DFT results

tetradymite-type Bi2Se2Te
functional: HSE06+D3
lattice parameter a: 4.215 Å
cell length c: 30.09 Å
measured: a = 4.183, c = 29.137 Å (tetradymite-type)

trigonal Co4Pd [P-3m1, no. 164], (10-10) face, 8.8 Å film
functional: DFT (r2SCAN)
surface energy: 1.89 J m⁻²

rhombohedral Hf2GaN [R3m, no. 160], (11-20) face, 6.3 Å film
functional: r2SCAN+D3(BJ)-ATM
density of states N(E) averaged over approximately EF ± 0.2 eV: 0.546 states/eV per atom

monoclinic In3GaAl2AsP5 [Cm, no. 8]
functional: DFT (PBEsol)
directionally averaged hole effective mass (harmonic mean): 0.207 mₑ
formation energy referenced to the Cm phases of In3GaAl2As6 and In3GaAl2P6: 7.426 meV per atom

monoclinic Ga3Al5N7As [Cm, no. 8], Sn atom occupying a Ga lattice site (site 1 of 3), 1 in 6
functional: r2SCAN+SOC
remark: doubtful: it includes the strain energy of another functional's geometry
substitution energy: 2.60 eV

FeSi-type PdAl, As atom occupying an Al lattice site, 1 in 16
functional: DFT (r2SCAN)
lattice parameter a: 4.874 Å
⟨dNN⟩ (dopant site, 7-fold coordination): 2.620 Å
atomic volume change ΔΩ/Ω0: 0.605 %

orthorhombic Sc2S3 [Fddd, no. 70], Mo atom occupying a Sc lattice site (site 1 of 2), 1 in 16
functional: DD-RSH-CAM
calculated maximum gap around the Fermi energy: 2.057 eV
calculated highest occupied to lowest unoccupied eigenvalue gap: 2.057 eV
net magnetic moment of the simulation cell (spin only): 3 Bohr magnetons
highest spin magnetic moment among all atomic sites: 2.219 Bohr magnetons
measured: undoped Sc2S3 (Fddd): band gap = 2.8 eV

tetragonal Ca2Zn3Ga4Al [P-4m2, no. 115], neutral Zn vacancy defect (8-fold site), 30-atom cell, from the pure elements
functional: r2SCAN+SOC
remark: doubtful: it includes the strain energy of another functional's geometry
defect formation enthalpy ΔHf: 1.43 eV

tetragonal Cu2AgInTiSe4 [P-42m, no. 111]
functional: DFT (PBEsol)
average volume per atom: 24.4 Å³/atom

orthorhombic NbPtSi [Pnma, no. 62], (001) face, 7.4 Å film
functional: DFT-LDA
remark: doubtful: it includes the strain energy of another functional's geometry
surface energy: 2.70 J m⁻²

A15 Nb3Sn, Ti atom occupying a Sn lattice site, 1 in 8
functional: r2SCAN+D3(BJ)
density of states N(E) averaged over approximately EF ± 0.4 eV: 1.017 states/eV per atom

half-Heusler ScNiSb
functional: DFT (r2SCAN)
lattice parameter a: 6.084 Å
measured: a = 6.076 Å (half-Heusler, MgAgAs type, 300 K, powder X-ray diffraction)

trigonal Pr2O2S [P-3m1, no. 164], (11-20) face, 3.9 Å film
functional: DFT (PBEsol)
surface energy: 0.96 J m⁻²

orthorhombic Sn5GeSi6C4 [Fmm2, no. 42]
functional: MACE-MPA-0 (machine-learned potential)
remark: doubtful: it relaxed to a cell whose proportions differ from the given one's by over 8%
GH: 26.75 GPa
aggregate Young's modulus Y (VRH): 72.94 GPa
Γ-point frequency of the computational cell's topmost phonon branch: 512.0 cm^-1
formation energy referenced to the Pmm2 phases of Ge3Si3C2 and Sn3Si3C2: 3.580 meV per atom
Poisson's ratio (Hill): 0.363
hardness (Vickers, empirical estimate): 4.040 GPa

orthorhombic Ir6Zn5Ge [Cmmm, no. 65], (010) face, 19.1 Å film
functional: DFT (PBEsol)
surface energy: 2.06 J m⁻²

CaH2 [Fm-3m]
functional: hybrid DFT (HSE06)
average volume per atom: 13.3 Å³/atom
measured: CaH2 (Pnma): volume = 12.25 Å³/atom (150 K, diffraction)